Simulation summary

PBE predicts that Li2CaSi2O6 (space group R-3) has a density ρ of 2.309 g/cm^3, an avg. NN distance rNN of 1.722 angstrom, a cell length a of 5.333 angstrom, a cell parameter along the c axis of 18.05 angstrom and a mean Ca-site bond distance (CN = 6) of 2.377 angstrom.

PBEsol predicts that PdIr (space group R-3m) has a cell length a of 2.725 angstrom, a cell parameter along the c axis of 26.62 angstrom, a density ρ of 17.38 g/cm^3, an avg. NN distance rNN of 2.690 angstrom, a minimum first-shell distance around Pd of 2.725 angstrom and a longest Pd–neighbour distance in the first coordination sphere of 2.762 angstrom.

PBE predicts that double perovskite Sr2MgWO6 (space group I4/m) (-2.4% biaxial strain in the (001) plane) (remark: doubtful) has an effective mass of electrons of 1.29 mₑ.

r2SCAN+rVV10 gives 2H-WSe2 a V/N of 21 A^3/atom. In the lab, it shows a volume of 20.26 Å³/atom (diffraction).

MACE-MPA-0 (machine-learned potential) gives GaBiO3 (space group R-3c) a formation enthalpy of -1.6 eV/atom.

PBEsol gives an isolated sheet of HfSTe (on the lattice of MoSTe) a density of states within about 0.2 eV of the Fermi energy of 1.103 states/eV per atom.

revPBE gives CsCl-type LiPb (-3.6% uniaxial strain along [110]) a density of states within about 0.2 eV of the Fermi energy of 0.371 states/eV per atom, a ⟨vF⟩ of 12.87 10⁵ m/s, a strain-induced change in total energy of 3.423 meV per atom and a uniaxial stress (tension positive) of -1.646 GPa.

LDA predicts that Sn2Pt2S7Se (space group P3m1) (-1.5% biaxial strain in the (0001) plane) has a calculated Eg of 0.5 eV.